Simulation summary

SrZnGaN [P4/nmm] by PBEsol => formation energy -0.47 eV/atom
CuNiSb [F-43m] by MACE-MPA-0 (machine-learned potential) => lowest optical phonon at the zone centre (negative if imaginary) 116.3 cm⁻¹
K2Zn2STe2 [C2/m] by r²SCAN+D4 (remark: doubtful: it includes the strain energy of another functional's geometry) => formation energy -0.98 eV/atom
FeGaGe [F-43m] by HSE06 => calculated band gap 0.00 eV
ordered In0.5Ga0.5Se [P3m1], sheared by +3% between the [11-20] and [0001] axes by RS-DDH => calculated smallest direct gap 1.405 eV
Ca6Al2C [C2/m], using the Ca6Al2O cell parameters by HSE12s => density of states within about 0.2 eV of the Fermi level 0.892 states/eV per atom
Ag3TaSSe3 [R3m], (0001) biaxial strain, ε = -0.75% by r2SCAN => static dielectric constant 5.3
gupeiite (triiron silicide), -2.4% [110] uniaxial strain by rMS-RPBEl => volume 10.7 Å³/atom; vs measured: unstrained Fe3Si (Fm-3m): volume 11.34 Å³/atom (diffraction)
W3NbMo2Ru3Ni3 [P-1] by HSE06 => energy of mixing from WMoRuNi and WNbRuNi in the Pmmm structure -5.108 meV/atom
Sc2TiInO [P4/mmm] by PBEsol => calculated band gap 0.00 eV
Zr2AlSi2 [Immm] by MACE-MPA-0 (machine-learned potential) => shear modulus (Hill average) 85.17 GPa, Young's modulus (Hill average) 211.1 GPa, Poisson's ratio (Hill average) 0.239, longitudinal speed of sound in a polycrystal 6.913 km/s, transverse speed of sound in a polycrystal 4.047 km/s, elastic Debye temperature 520.0 K
Ti3MoCuNi [I4/mmm], (110) biaxial strain, ε = +2% by EAM (force field) (remark: doubtful: it relaxed to a cell whose proportions differ from the given one's by over 8%) => volume 15.5 Å³/atom